Calculated properties

Calculations on CdI2-type Se2Sn with MACE-MPA-0+D3(BJ) (machine-learned potential) yield a volume of 26 Å³/atom. When it is measured, the volume is 25.73 Å³/atom (diffraction).
Calculations on Co2O7Ti2 (Fdd2) with PBE+U yield a lattice constant a of 8.356 Å, a lattice constant b of 19.89 Å and a lattice constant c of 6.935 Å.
With GW (G0W0 from PBE), we obtain for orthorhombic HNaO a computed band gap of 5.7 eV.
With DFT-PBEsol, we obtain for fcc Fe (Fm-3m) (remark: not the ground state) a net moment of 0.0 μB/atom. In the lab, Fe (fcc, Fm-3m) shows a saturation moment per atom of 2.5 μB (film, metastable fcc, epitaxial, high-spin, lattice constant 3.65 A).
Calculations on MgAgAs-type LuNiSb with MACE-MPA-0 (machine-learned potential) yield a lowest optical phonon at the zone centre (negative if imaginary) of 155.0 cm⁻¹.
Calculations on BiSe2Tl (R-3m) with HSE06@PBE yield a computed smallest direct gap of 0.521 eV.
With DFT-PBEsol, we obtain for a 2D sheet of InS (uniaxial Δa/a0 = +1.2%, with a the shortest lattice vector) an electron affinity of 4.6 eV.
With DFT-PBEsol, we obtain for Bi4CaMgMn2 (Pmm2) (under 6 GPa pressure) a density of states within about 0.2 eV of the Fermi level of 0.521 states/eV per atom and a largest spin moment on one atom of 3.260 μB.
With r2SCAN+rVV10, we obtain for rock-salt SnSe (Fm-3m) a volume of 27 Å³/atom. Experiment gives SnSe (Fm-3m) a volume of 27.27 Å³/atom (diffraction).
With DFT-PBEsol, we obtain for hP12-B2W (under 8 GPa pressure) a density of states within about 0.4 eV of the Fermi level of 0.258 states/eV per atom.
Calculations on B2In2N3Sb (Amm2) with PET-OMAD-S (machine-learned potential) (remark: doubtful: it relaxed to a cell whose proportions differ from the given one's by over 8%; without LO-TO splitting) yield a top optical phonon of 1738 cm-1.
With Stillinger-Weber (force field), we obtain for ordered Cd0.5Zn0.5S (P-4m2) ((001) biaxial strain, ε = -3%) an energy relative to the unstrained cell of 15.74 meV/atom and a mean in-plane stress, positive in tension of -3.695 GPa.
With DFT-PBEsol, we obtain for BaSnNb2O6 (P4/mmm) (-3% biaxial strain in the (001) plane) (remark: doubtful) an energy relative to the unstrained cell of 34.17 meV/atom.
With DFT-r2SCAN, we obtain for Al2Co (I4/mmm) a density of states within about 0.2 eV of the Fermi level of 0.474 states/eV per atom, a mean Fermi velocity of 3.262 10⁵ m/s, a shear modulus (Hill average) of 67.24 GPa, a Young's modulus (Hill average) of 176.9 GPa and a Poisson's ratio (Hill average) of 0.315.
With SevenNet-l3i5 (machine-learned potential), we obtain for AgCl6Rb2Sc (P4/mmm) (+1% [110] uniaxial strain) a volume of 29 Å³/atom.
With rev-vdW-DF2, we obtain for epsilon-GaTe (P-6m2) an energy of formation of -0.3 eV/atom. In the lab, GaTe (C2/m) shows a formation enthalpy of -78.8 kJ/mol, or -0.40835 eV/atom (298 K, calorimetry).
Calculations on C2TaV (P-6m2) (+2% [0001] uniaxial strain) with MS2 yield a computed band gap of 0.0 eV.
Calculations on cubic BaTiO3 (Pm-3m) (-1% biaxial strain in the (111) plane) with DFT-PBE yield a volume of 13 Å³/atom. When unstrained BaTiO3 (Pm-3m) is measured, the volume is 13.61 Å³/atom (diffraction).
With PET-MAD-S 1.6 (machine-learned potential), we obtain for GaInO6Zn3 (R3m) (+1.5% [0001] uniaxial strain) an energy relative to the unstrained cell of 1.640 meV/atom and a uniaxial stress, positive in tension of 2.954 GPa.
With PBE+U, we obtain for F5FeLiNa (P-1) a lattice constant a of 5.452 Å, a lattice constant b of 5.852 Å and a lattice constant c of 7.460 Å.
Calculations on Co6FeMn (P4/mmm) ((110) biaxial strain, ε = -0.8%) with MEAM (force field) yield an energy relative to the unstrained cell of 1.542 meV/atom and a mean in-plane stress, positive in tension of -2.760 GPa.
With DFT-PBEsol, we obtain for breithauptite (NiSb) (P63/mmc) a density of states within about 0.2 eV of the Fermi level of 0.546 states/eV per atom and a mean Fermi velocity of 5.823 10⁵ m/s.
Calculations on ordered CdS0.2Te0.8 (R3m) (-0.8% [11-20] uniaxial strain) with Stillinger-Weber (force field) yield a volume of 32 Å³/atom.
With DFT-r2SCAN, we obtain for cubic SrRuO3 (Pm-3m) a net moment of 0.4 μB/atom. Measurements on SrRuO3 (orthorhombic perovskite, Pnma) find a saturation moment per atom of 0.32 μB (single crystal, magnetization).
Calculations on AsGa2N4Sb3 (Imm2) (using the Ga2Al3N4As cell parameters) with DFT-r2SCAN (remark: doubtful) yield a density of states within about 0.2 eV of the Fermi level of 0.281 states/eV per atom.
With DFT-HSE06, we obtain for KLaBiTaO6 (P4mm) a computed band gap of 2.9 eV.
Calculations on HfGeO4 (I41/a) with RPBE yield a mean electron mass of 0.72 m_e.
With LAK, we obtain for SbNb2VO10 (Pm) (remark: doubtful: it includes the strain energy of another functional's geometry) an energy of formation of -2.5 eV/atom.
Calculations on a 2D sheet of PtS2Se2Sn (biaxially strained in plane by +0.8%) with DFT-PBE yield a computed smallest direct gap of 1.201 eV.
Calculations on B2 CaCd (Pm-3m) with DFT (LDA) yield an energy of formation of -0.4 eV/atom.
With MACE-MPA-0 (machine-learned potential), we obtain for Al2C2Ca (P2/m) a bulk modulus of 104 GPa.
With TPSS, we obtain for AlMn3 (Fm-3m) (remark: not the ground state) a net moment of 1.0 μB/atom.